First-principles data

Be (P63/mmc), at 4 GPa / DFT (PBEsol) / length of lattice vector a: 2.233 angstrom / unit cell dimension c: 3.529 angstrom / D_calc: 1.964 g/cc / nearest-neighbor distance averaged over all atoms: 2.185 angstrom / minimum first-shell distance around Be: 2.185 angstrom / maximum first-shell bond length around beryllium: 2.233 angstrom [measured: Be (hexagonal, P63/mmc) at ambient pressure: a = 2.29, c = 3.58 Å; Be (α, hexagonal, P63/mmc) at ambient pressure: density 1.84 g/cm³]
C54 TiSi2 (Fddd), at 6 GPa / r2SCAN meta-GGA / length of lattice vector a: 4.722 angstrom / lattice parameter b: 8.114 angstrom / unit cell dimension c: 8.437 angstrom / D_calc: 4.276 g/cc / nearest-neighbor distance averaged over all atoms: 2.502 angstrom / minimum first-shell distance around Si: 2.494 angstrom [measured: TiSi2 (Fddd): a = 4.8, b = 8.268, c = 8.552 Å (diffraction, on the paper's own axes); TiSi2 (Fddd) at ambient pressure: density 4.043 g/cm³]
Ti2PdZn (P4/mmm) / DFT (PBEsol) / length of lattice vector a: 3.189 angstrom / unit cell dimension c: 5.941 angstrom / D_calc: 7.353 g/cc / nearest-neighbor distance averaged over all atoms: 2.696 angstrom
InScZnO4 (R3m), +1% uniaxial strain along [11-20] / DFT-LDA / length of lattice vector a: 3.365 angstrom / unit cell dimension c: 26.05 angstrom / D_calc: 5.595 g/cc / nearest-neighbor distance averaged over all atoms: 2.008 angstrom / minimum first-shell distance around Sc: 1.949 angstrom / maximum first-shell bond length around scandium: 2.113 angstrom
B2 RuAl (Pm-3m), at 6 GPa / r2SCAN meta-GGA / length of lattice vector a: 2.957 angstrom / D_calc: 8.226 g/cc / nearest-neighbor distance averaged over all atoms: 2.561 angstrom / minimum first-shell distance around Al: 2.561 angstrom / maximum first-shell bond length around aluminum: 2.561 angstrom / change in cell volume: -2.515 % [measured: RuAl (Pm-3m) at ambient pressure: a = 2.992 Å (quoted from Fleischer et al.); RuAl (B2, Pm-3m) at ambient pressure: density 7.95 g/cm³]
Ge₂Sb₄SeTe₇ (Cm, No. 8), -0.8% strain applied along the [010] axis / r2SCAN+rVV10 / length of lattice vector a: 28.03 angstrom / lattice parameter b: 4.181 angstrom / unit cell dimension c: 7.304 angstrom / D_calc: 6.252 g/cc / nearest-neighbor distance averaged over all atoms: 2.939 angstrom / minimum first-shell distance around Te: 2.801 angstrom
Li₅CrF₈ (R3̄m, No. 166) / PBE+U / length of lattice vector a: 5.839 angstrom / unit cell dimension c: 14.79 angstrom
WMoSeS₂Te, two-dimensional crystal, uniaxial strain εxx = +1.6%, x ∥ shortest lattice vector / DFT (PBEsol) / length of lattice vector a: 3.316 angstrom / lattice parameter b: 5.614 angstrom / nearest-neighbor distance averaged over all atoms: 2.467 angstrom / height difference Δz between the highest and lowest atoms: 3.422 angstrom / minimum first-shell distance around S: 2.390 angstrom / maximum first-shell bond length around sulfur: 2.423 angstrom
Ti₂ZrMoC₄ (C2/m, No. 12) / r2SCAN meta-GGA / length of lattice vector a: 10.37 angstrom / lattice parameter b: 3.136 angstrom / unit cell dimension c: 5.433 angstrom / D_calc: 6.318 g/cc / nearest-neighbor distance averaged over all atoms: 2.178 angstrom / angle β between the conventional lattice vectors a and c: 100.2 degrees
BaMnF₅ (P2₁2₁2₁, No. 19) / PBE+U / length of lattice vector a: 5.396 angstrom / lattice parameter b: 5.789 angstrom / unit cell dimension c: 14.23 angstrom [measured: a = 4.881, b = 5.811, c = 14.115 Å (diffraction, on the paper's own axes)]
NbPt₃S₆Se₂ (P2/m, No. 10), (100) plane strained biaxially by -2% / PBE+D3(BJ) / length of lattice vector a: 5.300 angstrom / lattice parameter b: 3.496 angstrom / unit cell dimension c: 11.95 angstrom / D_calc: 7.718 g/cc / nearest-neighbor distance averaged over all atoms: 2.423 angstrom / minimum first-shell distance around Nb: 2.447 angstrom
Ga5AlP6 (Cm), -3% uniaxial strain along [010] / DFT (PBE) / length of lattice vector a: 12.95 angstrom / lattice parameter b: 3.777 angstrom / unit cell dimension c: 11.14 angstrom / D_calc: 3.792 g/cc / nearest-neighbor distance averaged over all atoms: 2.360 angstrom / minimum first-shell distance around P: 2.358 angstrom
TbMn₉Si₄ (I4/mcm, No. 140) / DFT (PBE) / length of lattice vector a: 7.823 angstrom / unit cell dimension c: 11.62 angstrom
InNbO₂Te₂ (P2₁, No. 4) / DFT (PBEsol) / length of lattice vector a: 6.413 angstrom / lattice parameter b: 6.086 angstrom / unit cell dimension c: 6.425 angstrom / D_calc: 6.663 g/cc / nearest-neighbor distance averaged over all atoms: 2.269 angstrom / angle β between the conventional lattice vectors a and c: 100.4 degrees
SrPbRu₂O₆ (I4̄2m, No. 121) / DFT (PBEsol) / length of lattice vector a: 5.497 angstrom / unit cell dimension c: 7.934 angstrom / D_calc: 8.213 g/cc / nearest-neighbor distance averaged over all atoms: 2.090 angstrom / minimum first-shell distance around O: 1.982 angstrom / maximum first-shell bond length around oxygen: 1.983 angstrom
Co₂NiAl₄ (Cm, No. 8) / r2SCAN meta-GGA / length of lattice vector a: 8.966 angstrom / lattice parameter b: 3.022 angstrom / unit cell dimension c: 6.333 angstrom / D_calc: 5.528 g/cc / nearest-neighbor distance averaged over all atoms: 2.420 angstrom / angle β between the conventional lattice vectors a and c: 95.15 degrees
cubic spinel CuRh₂O₄ / DFT (PBEsol) / length of lattice vector a: 8.479 angstrom / D_calc: 7.264 g/cc / nearest-neighbor distance averaged over all atoms: 2.006 angstrom / minimum first-shell distance around Cu: 1.996 angstrom / maximum first-shell bond length around copper: 1.996 angstrom
digold trioxide (Fdd2, No. 43), under 6 GPa / DFT (PBEsol) / length of lattice vector a: 10.46 angstrom / lattice parameter b: 12.74 angstrom / unit cell dimension c: 3.718 angstrom / D_calc: 11.85 g/cc / nearest-neighbor distance averaged over all atoms: 1.970 angstrom / minimum first-shell distance around O: 1.953 angstrom [measured: Au2O3 (Fdd2): a = 10.52, b = 12.827, c = 3.838 Å (diffraction, on the paper's own axes); Au2O3 (Fdd2) at ambient pressure: density 10.61 g/cm³]
cubic magnesium stannide / DFT (PBEsol) / length of lattice vector a: 6.742 angstrom / D_calc: 3.627 g/cc / nearest-neighbor distance averaged over all atoms: 2.919 angstrom [measured: a = 6.78 Å (CaF2 type), density 3.6 g/cm³ (300 K)]
HfZr₄Ti₃Si₈ (Pm, No. 6), (001) plane strained biaxially by +1.5% / DFT (PBE) / length of lattice vector a: 6.935 angstrom / lattice parameter b: 3.797 angstrom / unit cell dimension c: 10.34 angstrom / D_calc: 5.560 g/cc / nearest-neighbor distance averaged over all atoms: 2.574 angstrom / minimum first-shell distance around Ti: 2.595 angstrom
Ni₂GeSi₂ (I4/mmm, No. 139) / DFT (PBEsol) / length of lattice vector a: 3.717 angstrom / unit cell dimension c: 9.930 angstrom / D_calc: 5.960 g/cc / nearest-neighbor distance averaged over all atoms: 2.397 angstrom
SnBiSbS₄ (I4̄m2, No. 119), under 2 GPa / DFT (PBE) / length of lattice vector a: 5.609 angstrom / unit cell dimension c: 11.11 angstrom / D_calc: 5.489 g/cc / nearest-neighbor distance averaged over all atoms: 2.762 angstrom / minimum first-shell distance around S: 2.705 angstrom / maximum first-shell bond length around sulfur: 2.850 angstrom
Cu₅NiSn₂ (Pmm2, No. 25), -1.6% strain applied along the [010] axis / DFT (PBE) / length of lattice vector a: 4.346 angstrom / lattice parameter b: 5.325 angstrom / unit cell dimension c: 4.903 angstrom / D_calc: 8.983 g/cc / nearest-neighbor distance averaged over all atoms: 2.620 angstrom / minimum first-shell distance around Sn: 2.665 angstrom
TaNbN2 (C2), -0.5% biaxial strain in the (010) plane / DFT (PBE) / length of lattice vector a: 10.73 angstrom / lattice parameter b: 5.255 angstrom / unit cell dimension c: 5.807 angstrom / D_calc: 10.93 g/cc / nearest-neighbor distance averaged over all atoms: 2.088 angstrom / minimum first-shell distance around Ta: 2.043 angstrom
PbAl₂TiO₆ (I4̄2m, No. 121), under 10 GPa / DFT (PBE) / length of lattice vector a: 5.176 angstrom / unit cell dimension c: 7.370 angstrom / D_calc: 6.814 g/cc / nearest-neighbor distance averaged over all atoms: 1.961 angstrom / minimum first-shell distance around O: 1.842 angstrom / maximum first-shell bond length around oxygen: 1.991 angstrom
cubic perovskite barium titanium oxide / DFT (PBEsol) / length of lattice vector a: 3.970 angstrom / D_calc: 6.189 g/cc / nearest-neighbor distance averaged over all atoms: 2.149 angstrom / minimum first-shell distance around Ti: 1.985 angstrom / maximum first-shell bond length around titanium: 1.985 angstrom [measured: a = 4.005 Å (cubic perovskite, above 120 C), density 6.02 g/cm³ (cubic)]
Zr₂CSn MAX phase / r2SCAN meta-GGA / length of lattice vector a: 3.379 angstrom / unit cell dimension c: 14.63 angstrom / D_calc: 7.186 g/cc / nearest-neighbor distance averaged over all atoms: 2.512 angstrom / minimum first-shell distance around Zr: 2.315 angstrom / maximum first-shell bond length around zirconium: 2.315 angstrom [measured: a = 3.358, c = 14.57 Å (211 MAX phase), density 7.16 g/cm³ (211 MAX phase, theoretical density from lattice parameters)]
Cu₂InAlO₄ (Imm2, No. 44), (100) plane strained biaxially by -1% / DFT (PBEsol) / length of lattice vector a: 3.085 angstrom / lattice parameter b: 22.52 angstrom / unit cell dimension c: 5.364 angstrom / D_calc: 5.932 g/cc / nearest-neighbor distance averaged over all atoms: 1.870 angstrom / minimum first-shell distance around In: 2.135 angstrom
ScPb₂NbO₆ (Amm2, No. 38), (100) plane strained biaxially by -2% / DFT (PBE) / length of lattice vector a: 8.223 angstrom / lattice parameter b: 5.772 angstrom / unit cell dimension c: 5.903 angstrom / D_calc: 7.684 g/cc / nearest-neighbor distance averaged over all atoms: 2.044 angstrom / minimum first-shell distance around Pb: 2.421 angstrom
TiSiC₂ (P6₃mc, No. 186), -1.6% strain applied along the [0001] axis / DFT (PBEsol) / length of lattice vector a: 3.241 angstrom / unit cell dimension c: 10.12 angstrom / D_calc: 3.606 g/cc / nearest-neighbor distance averaged over all atoms: 1.910 angstrom / minimum first-shell distance around C: 1.871 angstrom / maximum first-shell bond length around carbon: 2.098 angstrom
NbMnAs₅ (Pnma, No. 62) / DFT (PBE) / length of lattice vector a: 16.96 angstrom / lattice parameter b: 3.554 angstrom / unit cell dimension c: 8.557 angstrom
ZrMoN₂ (P6̄m2, No. 187), (0001) plane strained biaxially by -0.5% / DFT (PBEsol) / length of lattice vector a: 2.964 angstrom / unit cell dimension c: 5.610 angstrom / D_calc: 8.374 g/cc / nearest-neighbor distance averaged over all atoms: 2.174 angstrom / minimum first-shell distance around Zr: 2.296 angstrom / maximum first-shell bond length around zirconium: 2.296 angstrom